Rb2UF6 (Cmcm): calculated and measured properties

### Volume
| source | value | notes |
|---|---|---|
| r2SCAN+U | 17.69 Å³/atom | calculated |
| DFT-r2SCAN | 17.66 Å³/atom | calculated |
| expt. | 17.70 Å³/atom | diffraction |